Simulation summary

crystal  symmetry  system  functional  remark  result  expt.
molybdenum platinum silicide MoPt2Si3  Pmc21, #26  -  DFT-r2SCAN  -  formation energy -0.65 eV per atom  -
HfSiO4  Cmmm, #65  keeping the TiSiO4 lattice  DFT (LDA)  -  calculated smallest direct gap 1.638 eV  -
titanium tungsten carbide TiWC  P3m1, #156  -  DFT-PBE  -  lattice constant a 3.008 Å; lattice constant c 4.833 Å; density 10.68 g/cm³; mean distance to the nearest neighbour 2.122 Å  -
calcium magnesium chloride CaMgCl4  C2/m, #12  C2/m site ordering, fraction of unlike pairs = 67%  DFT (LDA)  doubtful: it includes the strain energy of another functional's geometry  energy relative to the P-3m1 order -13.18 meV/atom  -
Cu2SiO4  I41/amd  -1.5% uniaxial strain along [001]  DFT-PBEsol  doubtful  mean transverse strain 0.225 %  -
rhenium molybdenum sulfide ReMoS6  P4/mmm, #123  external pressure of 4 GPa  vdW-DF-C09  -  volume 23.9 Å³ per atom  -
TiGeS2Se2  -  sheet, on the lattice of SnGeS2Se2  revPBE  -  work function 6.13 eV  -
Fe3Rh intermetallic  Fm-3m, #225  keeping the Fe3Al lattice  DFT-PBEsol  -  density of states within about 0.2 eV of the Fermi level 0.839 states/eV per atom; mean Fermi velocity 2.696 10⁵ m/s; spin polarisation near the Fermi level 4.64 %; largest spin moment on one atom 2.655 μB  -
Hg5S3Se2  R3m, #160  -  MACE-MPA-0 (machine-learned potential)  -  bulk modulus 44 GPa  -
praseodymium manganese carbide PrMn3C2  P6/mmm, #191  -  DFT (LDA)  -  net magnetic moment 0.00 μB per atom  -
BN  P63/mmc, #194  +2% (0001) biaxial strain, out-of-plane dimension fixed  GFN1-xTB (tight binding)  -  lowest optical phonon at the zone centre (negative if imaginary) 20.10 cm⁻¹  -
wurtzite AlSb  -  (0001) in-plane biaxial strain of +1.5%  AM05  -  mean electron effective mass 0.15 electron masses  unstrained AlSb (F-43m): electron mass = 0.39 m_e (300 K)
HfSi6C7  R3m, #160  -  DFT-r2SCAN  -  hole mass (harmonic mean over directions) 0.790 m_e  -
indium gallium aluminum phosphide InGaAlP3  P3m1, #156  applied [0001]–[11-20] shear of +1.5%  DFT-PBE  -  calculated band gap 0.98 eV  -
HfZrSiGeTe8  -  atomically thin sheet, εxx = +2%, other strain components zero, x ∥ shortest lattice vector  DFT-r2SCAN  doubtful  electron affinity 4.05 eV  -
tungsten molybdenum sulfide W3MoS8  P-6m2, #187  -  PW91  -  calculated smallest direct gap 1.349 eV  Mo0.25W0.75S2 (alloy, P63/mmc): optical gap = 1.9 eV (1 layer, reflectance contrast at room temperature)
InPO4  Pnma, #62  uniaxial [010] strain of +1.2%  DFT-r2SCAN  -  energy relative to the unstrained cell 0.614 meV/atom; uniaxial stress, positive in tension 1.637 GPa  -
SnGeO4  Pnc2, #30  -  DFT (LDA)  -  volume 10.3 Å³ per atom  -
SnZrTe4  -  sheet  DFT-PBE  -  work function 5.25 eV  -
hafnium tin selenide HfSnSe4  P-4m2, #115  -  SevenNet-0 (machine-learned potential)  -  formation energy -0.70 eV per atom  -
Sc2Pb intermetallic  P63/mmc, #194  -  AM05  -  calculated band gap 0.00 eV  -
indium aluminum oxide InAlO3  Pm-3m, #221  keeping the YAlO3 lattice  DFT-PBE  -  mean distance to the nearest neighbour 2.010 Å; mean distance from the In site to its 12 nearest neighbours 2.626 Å  -
LaFeO3  R-3c  at 4 GPa  SevenNet-l3i5 (machine-learned potential)  -  volume 12.2 Å³ per atom  LaFeO3 (Pnma) at ambient pressure: volume = 12.14 Å³/atom (275 K, diffraction)
Cu2SnGeO6  R3, #146  -  PBE+U+D3  -  calculated band gap 0.00 eV  -